| crystal | symmetry | system | functional | mean atomic volume [Å^3/atom] | observed |
|---|---|---|---|---|---|
| CaNi2Cd3 | No. 63 | - | GGA-PBE | 19.6 | - |
| Na2V2B2O7 | No. 163 | - | PBE+U | 13.5 | - |
| NbCrSi | No. 189 | - | TPSS | 13.8 | - |
| SiO2 | No. 180 | -1.2% biaxial strain in the (10-10) plane | Tersoff (force field) | 14.1 | unstrained SiO2 (P6222): volume = 13.23 Å³/atom (diffraction) |